{"formula": "Co3NSe", "sg": "Fd-3m", "xc": "PBEsol", "volume per atom [A^3/atom]": 11}
{"formula": "Cs2CrO4", "sg": "Cmc2_1", "xc": "r²SCAN", "volume per atom [A^3/atom]": 22, "measured": "Cs2CrO4 (Pnma): volume 20.71 Å³/atom (diffraction)"}
{"formula": "Cs2KAs", "sg": "P4/nmm", "xc": "r²SCAN+rVV10", "volume per atom [A^3/atom]": 38}
{"formula": "Mn2CuPSe", "sg": "P-6m2", "xc": "r²SCAN", "volume per atom [A^3/atom]": 17}
{"formula": "AgAuCl4", "sg": "P21/c", "xc": "rev-vdW-DF2", "volume per atom [A^3/atom]": 25, "measured": "AgAuCl4 (C2/c): volume 24.88 Å³/atom (diffraction)"}
{"formula": "AgAlO2", "sg": "Pna21", "xc": "PBE", "volume per atom [A^3/atom]": 13, "measured": "volume 12.73 Å³/atom (diffraction)"}
{"formula": "NaTl4Te2I", "sg": "I4/mcm", "xc": "r²SCAN+rVV10", "volume per atom [A^3/atom]": 33}
{"formula": "PdCrF6", "sg": "R-3", "xc": "r²SCAN+U", "volume per atom [A^3/atom]": 12}
{"formula": "CsRbSe", "sg": "F-43m", "xc": "PBE", "volume per atom [A^3/atom]": 48}
{"formula": "monoclinic KClO3", "xc": "HSE06+D3", "volume per atom [A^3/atom]": 17, "measured": "volume 17.05 Å³/atom (diffraction)"}
{"formula": "Mn3RhPd2As3", "sg": "Amm2", "xc": "r²SCAN", "volume per atom [A^3/atom]": 16}
{"formula": "ordered NiTe0.25Se0.75S", "sg": "R3", "xc": "r²SCAN", "volume per atom [A^3/atom]": 17}
{"formula": "CsBiF6", "sg": "R-3", "xc": "PBE0", "volume per atom [A^3/atom]": 31}
{"formula": "Rb2LiWCl6", "sg": "P-6m2", "xc": "r²SCAN", "volume per atom [A^3/atom]": 26}
{"formula": "CaMnIrO6", "sg": "P-31c", "xc": "r²SCAN", "volume per atom [A^3/atom]": 12}
{"formula": "Ba4Fe3HfO12", "sg": "R3m", "xc": "r²SCAN", "volume per atom [A^3/atom]": 13}